## sodium metatantalate (NaTaO3) (R-3)
DFT-r2SCAN results
volume: 12.8 Å³/atom
observed: NaTaO3 (Pnma): volume = 11.74 Å³/atom (diffraction)